DFT (r2SCAN) predicts that CuAu-type BiNa (external pressure of 1.5 GPa) has a density of states within about 0.2 eV of the Fermi energy of 0.325 states/eV per atom and a mean Fermi velocity ⟨v_F⟩ of 11.82 10⁵ m/s.
HSE06@PBE predicts that orthorhombic ordered Sr3Si0.5Ge0.5O (Pmma, orthorhombic) (33% unlike-species pairs, Pmma ordering) has a calculated band-gap energy of 0.78 eV.
MEAM (force field) gives L12 MnNi3 (Pm-3m) (+1% uniaxial strain along [111]) an atomic volume of 11.3 Å^3/atom. Experiment gives unstrained MnNi3 (Pm-3m) a volume of 11.60 Å³/atom (diffraction).
PBE0 gives orthorhombic ordered Ge0.125Si0.875 (Amm2, orthorhombic) (biaxially strained by +1% in the (100) plane, cell otherwise fixed) a calculated direct gap E_g,dir of 1.927 eV.
r²SCAN+rVV10 gives tetragonal BiNbO6Sr2 (P4/mmm, tetragonal) (remark: doubtful: it includes the strain energy of another functional's geometry) a formation enthalpy of -2.55 eV/atom.
DFT (LDA) gives monoclinic Al4CN3Ti8 (P2/m, monoclinic) ((001) biaxial strain, ε = +3%) (remark: doubtful: the average over energy may be far from the value at the Fermi level itself, and can even change the other way) a density of states within about 0.4 eV of the Fermi energy of 0.461 states/eV per atom.
PET-OMat-S (machine-learned potential) predicts that cubic ordered Ta3Sn0.5Ge0.5 (Pm-3, cubic) ((001) biaxial strain, ε = +1.5%) has an atomic volume of 18.4 Å^3/atom.
DFT-PBEsol gives rhombohedral Fe3Li4NiO8 (R-3m, rhombohedral) ((0001) biaxial strain, ε = -2.4%) (remark: doubtful) a highest spin magnetic moment among all atomic sites of 1.123 Bohr magnetons and a strain energy of 10.37 meV atom⁻¹.
GFN1-xTB (tight binding) gives zincblende ClCu (F-43m, cubic) (uniaxial [110] strain of +1.5%) a strain energy of 0.552 meV atom⁻¹ and a uniaxial stress (tension positive) of 0.576 GPa.
DFT (LDA) gives trigonal ordered In0.25Ga0.75Te (P3m1, trigonal) an atomic volume of 29.9 Å^3/atom.
DFT (LDA) gives hexagonal MoTe4Zr (P-6m2, hexagonal) ((0001) biaxial strain, ε = +1.5%) a density of states within about 0.2 eV of the Fermi energy of 0.304 states/eV per atom, a strain energy of 3.844 meV atom⁻¹ and an average in-plane stress (tensile positive) of 1.613 GPa.
DFT-PBE predicts that C40 Si2V (biaxially strained by +3% in the (0001) plane, cell otherwise fixed) has a density of states within about 0.2 eV of the Fermi energy of 0.567 states/eV per atom.
DFT-PBE gives awaruite (FeNi3) ((001) biaxial strain, ε = -4.5%) a DOS(E_F) of 0.797 states/eV per atom, a mean Fermi velocity ⟨v_F⟩ of 3.082 10⁵ m/s, a spin polarisation in the vicinity of the Fermi level of -61.06 %, a highest spin magnetic moment among all atomic sites of 2.849 Bohr magnetons, a strain energy of 45.72 meV atom⁻¹ and an average in-plane stress (tensile positive) of -15.93 GPa. In experiments on unstrained Fe0.25Ni0.75 (Pm-3m), the ordered moment is 3.1 μB (single crystal, for Fe, 300 K, atomically ordered, neutron scattering).
DFT-PBE gives α-MnS (Fm-3m) (remark: not the ground state; doubtful) a formation enthalpy of -0.45 eV/atom. Measurements on MnS (Fm-3m) find a formation enthalpy of -51.2 kcal/mol (α, 298 K).
revPBE+D3(BJ) gives monoclinic ordered ZnGe0.5Si0.5N2 (Pc, monoclinic) ((010) biaxial strain, ε = +3%) an electron band mass of 0.25 m_0.
optB88-vdW gives rock-salt ZrN (Fm-3m) (+0.75% uniaxial strain along [001]) a density of states within about 0.2 eV of the Fermi energy of 0.341 states/eV per atom, a mean Fermi velocity ⟨v_F⟩ of 10.01 10⁵ m/s, a strain energy of 1.123 meV atom⁻¹ and a uniaxial stress (tension positive) of 3.584 GPa.